Simulation summary

Within PBEsol, AuAg2Pt3Mg6Ba3 (Fmm2) (-3% (010) biaxial strain) is found to have an energy relative to the unstrained structure of 12.38 meV/atom and an average in-plane stress (tensile positive) of -2.834 GPa.
Pt6Ti2B (Fm-3m) was studied in GAM, where its formation energy per atom equals -0.48 eV/atom.
SrRbCl3 (R-3) was studied in PBEsol, where its V/N equals 35.3 A^3/atom.
Zn2Hg2BeSe5 (R3m) was studied in PBEsol, where its GH equals 21.41 GPa, its Young's modulus (Voigt–Reuss–Hill average) equals 57.27 GPa, its single-crystal elastic constant C11 equals 81.52 GPa, its single-crystal elastic constant C12 equals 43.14 GPa, its single-crystal elastic constant C13 equals 41.93 GPa and its single-crystal elastic constant C33 equals 119.2 GPa.
TcRb2CsO4 (I-42m) was studied in MACE-MPA-0 (machine-learned potential), where its V/N equals 23.2 A^3/atom.
CoI3 (C2/m) (-1.6% uniaxial strain along [010]) was studied in r2SCAN+rVV10, where its cell parameter a equals 6.674 Å, its lattice parameter b equals 11.32 Å, its cell parameter along the c axis equals 6.834 Å, its D_calc equals 5.933 g/cm^3, its mean nearest-neighbor separation equals 2.584 Å and its min. I–1NN distance equals 2.583 Å.
VCu2NaS4 (P-42m) was studied in PBE0, where its theoretical lowest direct bandgap equals 2.954 eV.
Within HSE06, InSiO3 (P-31m) (uniaxial strain ε = -1% along [1-100]) is found to have a theoretical lowest direct bandgap of 3.561 eV, a direction-averaged hole mass mh (harmonic mean) of 0.965 m_0, an energy relative to the unstrained structure of 0.926 meV/atom and a σ (uniaxial, tension positive) of -2.068 GPa.
Within vdW-DF-cx, Cs2MnF6 (P-3m1) (+2% biaxial strain in the (0001) plane, other dimensions held) is found to have a total magnetic moment per atom of 0.33 μB/atom.
Within HSE06, SnPbSr2O (P4/mmm) is found to have a V/N of 26.3 A^3/atom.
Within r2SCAN, 4H-Ge (P63/mmc) (+2% uniaxial strain along [0001]) is found to have an energy relative to the unstrained structure of 4.213 meV/atom and a σ (uniaxial, tension positive) of 3.018 GPa.
SrIr2B2 (Fddd) (+3% biaxial strain in the (001) plane) was studied in PBEsol, where its electronic density of states near the Fermi level (within about 0.2 eV) equals 0.214 states/eV per atom, its energy relative to the unstrained structure equals 20.48 meV/atom and its average in-plane stress (tensile positive) equals 6.997 GPa.
Ca2ScTaO6 (Fm-3m) (on the lattice of Ca2ScBiO6) was studied in DD-RSH-CAM, where its theoretical lowest direct bandgap equals 5.772 eV.
Se2S (P21) (-1.2% (001) biaxial strain) was studied in r2SCAN+D3(BJ) (remark: doubtful: it relaxed to a cell whose proportions differ from the given one's by over 8%), where its V/N equals 26.3 A^3/atom.
Within M06, Li2MgSiS2Se2 (Fmm2) is found to have a theoretical bandgap of 4.25 eV.
Al6Co5Pt (Cmmm) (2 GPa) was studied in SOGGA, where its electronic density of states near the Fermi level (within about 0.4 eV) equals 0.500 states/eV per atom, its DOS spin polarization near EF equals 20.90 % and its highest spin moment of any atom equals 0.316 μB.
Within rVV10, PtSn4 (Ccce) (+1% uniaxial strain along [100]) is found to have a theoretical bandgap of 0.00 eV. When unstrained PtSn4 (orthorhombic PtSn4 type, Ccce) is measured, the band gap is 0 eV (metallic, no gap).
Within r2SCAN+D3(BJ), CeNF (R-3m) is found to have a V/N of 14.3 A^3/atom.
W2TaS4Se2 (Cm) was studied in r2SCAN+D3(BJ), where its theoretical bandgap equals 0.00 eV.
Within LDA, CO2 (P42/mnm) (at 1.5 GPa) (remark: without LO-TO splitting) is found to have a maximum zone-center phonon frequency (no LO-TO splitting) of 2391 1/cm. In experiments on CO2 (alpha-CO2 (cubic), Pa-3), the highest zone-centre phonon is 2344 cm⁻¹ (film, 65 K, infrared transmission spectroscopy).
RuScC2 (P4/nmm) was studied in HSE06, where its V/N equals 11.5 A^3/atom.
Within HISS, Pd2CoTi2Si4 (P-3m1) (under uniaxial strain of +1.6% in the [11-20] direction, other dimensions fixed) is found to have a theoretical bandgap of 0.00 eV.
Within PBEsol, ZnMgSSe (Pm) (+0.8% (001) biaxial strain) (remark: without LO-TO splitting) is found to have a maximum zone-center phonon frequency (no LO-TO splitting) of 349 1/cm.
Al2SiSe (R-3m) was studied in HSEsol+SOC, where its electronic density of states near the Fermi level (within about 0.2 eV) equals 0.251 states/eV per atom and its average electron speed at the Fermi level equals 10.47 10⁵ m/s.
OsNaOBr4 (C2/m) was studied in r2SCAN+D3(BJ), where its avg. NN distance at the Na site (8 neighbors) equals 3.127 Å.
ZrS3 (Cmcm) was studied in r2SCAN+D3(BJ), where its electron band mass equals 0.77 m_0.
Within PET-OMat-S (machine-learned potential), CuPdV3 (I4mm) is found to have a GH of 49.95 GPa, a Young's modulus (Voigt–Reuss–Hill average) of 136.9 GPa, a single-crystal elastic constant C11 of 229.2 GPa, a single-crystal elastic constant C12 of 157.7 GPa, a single-crystal elastic constant C13 of 143.6 GPa and a single-crystal elastic constant C33 of 234.5 GPa.
W3Ti2Ta3 (Immm) (uniaxial strain ε = -1.6% along [001]) was studied in EAM (force field), where its V/N equals 16.9 A^3/atom.
Within SevenNet-l3i5+D3(BJ) (machine-learned potential), ZrSn3SSe7 (P3m1) is found to have a formation energy per atom of -0.62 eV/atom.
Within AM05, PtCo2W (P4/mmm) (remark: doubtful: the average over energy may be far from the value at the Fermi level itself, and can even change the other way) is found to have an electronic density of states near the Fermi level (within about 0.2 eV) of 0.828 states/eV per atom.
Within rev-vdW-DF2, TiSe3 (Cmcm) is found to have a formation energy per atom of -0.86 eV/atom.
Within PBEsol, TiPt3Cu2 (Cmmm) (remark: without LO-TO splitting) is found to have a maximum zone-center phonon frequency (no LO-TO splitting) of 247 1/cm.